Calculated properties

DFT (r2SCAN) run on Ba2CoWO6 (Fm-3m) finished: average volume per atom = 13 Å^3/atom; vs experiment: volume 13.33 Å³/atom (diffraction)
DFT (r2SCAN) run on AgAl (P-6m2) finished: average volume per atom = 16 Å^3/atom; vs experiment: AgAl (R-3m): volume 17.18 Å³/atom (diffraction)